Calculated properties

With r²SCAN, we obtain for ordered Sc0.25Al0.75N in Amm2 (+1% biaxial strain parallel to (010)) a first-shell Sc bond distance (max.) of 2.067 Å and a relative change in the (010) interplanar spacing of -0.650 %. Calculations on Cr4Pd in Fmmm with HSEsol yield a V/N of 11.7 A^3/atom. With PBEsol, we obtain for Sc6CuAuIn4 in I4/mmm a D(E) averaged from about 0.4 eV below to about 0.4 eV above EF of 0.833 states/eV per atom, a modulus of rigidity (Hill average) of 39.02 GPa, a Young's modulus (Voigt–Reuss–Hill average) of 101.2 GPa, a highest Γ-point phonon frequency of the simulation cell of 249.0 cm-1, a ΔH_mix relative to Sc3AuIn2 (P4/mmm) and Sc3CuIn2 (P4/mmm) of 0.436 meV atom⁻¹ and a Poisson's ratio (Voigt–Reuss–Hill average) of 0.297. Calculations on Ti2Ru3RhAl2 in P4/mmm with r2SCAN+SOC yield a V/N of 13.9 A^3/atom. With HSE12, we obtain for ZrSe in P4/nmm a calculated band gap of 0.00 eV. With rev-vdW-DF2, we obtain for ordered CsVTe0.5S0.5Se2 in P1 an enthalpy of formation of -0.86 eV atom⁻¹. Calculations on ScPt2In in P4/mmm with HSE06 yield an enthalpy of formation of -1.07 eV atom⁻¹. Experimentally, LiAlO2 (P41212) has a volume of 10.52 Å³/atom (diffraction). With PBEsol, we obtain for alpha-lithium metaaluminate a V/N of 8.0 A^3/atom.